Formula, Space group, System, Theory, Remark, Result, measured
GaIn7P6As2, No. 6, -, LDA, -, hole mass (harmonic mean over directions) 0.079 m_e, -
Bi2Sn6AuAg, No. 5, -, AM05, doubtful: it includes the strain energy of another functional's geometry, formation energy -0.03 eV per atom, -
Si3As4, No. 215, -, PBE, -, volume 22.1 Å³ per atom, -
AlMo, No. 65, -, PET-MAD-S 1.6 (machine-learned potential), doubtful: it relaxed to a cell whose proportions differ from the given one's by over 8%, volume 15.1 Å³ per atom, -
ZnHgFeCr, No. 99, external pressure of 8 GPa, MS2, not the ground state, magnetic moment 1.35 μB per atom, -
Ti2WTa4C7, No. 8, biaxially strained by -1.6% in the (001) plane, LDA, "doubtful: the average over energy may be far from the value at the Fermi level itself, and can even change the other way", density of states within about 0.4 eV of the Fermi level 0.316 states/eV per atom, -
SnCdSSe, No. 160, -, PBEsol, -, density 6.165 g/cm³; mean distance to the nearest neighbour 2.794 Å; lattice constant a 4.048 Å; lattice constant c 19.49 Å; mean distance from the Cd site to its 6 nearest neighbours 2.782 Å, -
TaBiBa2O6, No. 87, +2.4% [001] uniaxial strain, LDA, -, "energy relative to the unstrained cell 6.202 meV/atom; uniaxial stress, positive in tension 5.351 GPa", -
Al3P2As, P3m1, -, AM05, -, theoretical smallest direct gap 2.388 eV, -
ordered Sn0.125Si0.375Ge0.5, No. 38, external pressure of 2 GPa, PET-MAD-S 1.6 (machine-learned potential), -, volume 22.5 Å³ per atom, -
Ga2CdS4, No. 227, in the unit cell of CdAl2S4, PBEsol, without LO-TO splitting, highest zone-center phonon 410 cm⁻¹, "unstrained Ga2CdS4 (I-4): highest zone-centre phonon 363 cm⁻¹ (single crystal, room-temperature Raman)"
Nb6CN5, No. 10, -, PBE, doubtful: it includes the strain energy of another functional's geometry, formation energy -0.94 eV per atom, -
WMnPAs, No. 156, -, PBE, not the ground state, density of states within about 0.2 eV of the Fermi level 0.563 states/eV per atom; mean Fermi velocity 3.475 10⁵ m/s; spin polarisation near the Fermi level 1.56 %; largest spin moment on one atom 1.882 μB, -
HfSiO4, I41md, -, SCAN, -, hole mass (harmonic mean over directions) 1.812 m_e, -
GeTiCSn, No. 156, -, PET-OMAD-S (machine-learned potential), without LO-TO splitting, highest zone-center phonon 687 cm⁻¹, -
Ir2CoAl3, C2/m, -2.4% uniaxial strain along [010], SevenNet-0 (machine-learned potential), -, volume 13.1 Å³ per atom, -
BaCaTi2O6, I-42m, on the lattice of SrCaTi2O6, PBEsol, -, theoretical band gap 2.14 eV, -
HgZn2O3, R3, +3.6% biaxial strain in the (0001) plane, PBEsol, -, "energy relative to the unstrained cell 13.55 meV/atom; mean in-plane stress, positive in tension 4.508 GPa", -
PtNiSi2, Pmc21, -2.25% biaxial strain in the (001) plane, PBEsol, -, density of states at the Fermi level 0.243 states/eV per atom, -
W3Nb, No. 225, -, SevenNet-l3i5 (machine-learned potential), without LO-TO splitting, highest zone-center phonon 147 cm⁻¹, -
WSnS3Se, No. 156, +2% biaxial (0001) strain at constant perpendicular cell length, r²SCAN+D3(BJ), -, theoretical band gap 0.00 eV, -
SiGe, P-3m1, -1.5% uniaxial strain along [0001], LDA, -, volume 20.4 Å³ per atom, -
GaBP2, No. 156, -, revPBE, -, electron effective mass 0.32 electron masses, -
Mg4PbSe5, No. 44, -, MACE-MPA-0 (machine-learned potential), -, lowest optical phonon at the zone centre (negative if imaginary) 23.59 cm⁻¹, -